{"formula": "InGaN2", "sg": "P3m1", "xc": "GW (G₀W₀@PBE)", "calculated minimum vertical band gap [eV]": 0.540, "experiment": "In0.5Ga0.5N (alloy, wurtzite, P63mc): band gap = 1.75 eV (film, 295 K, optical absorption)"}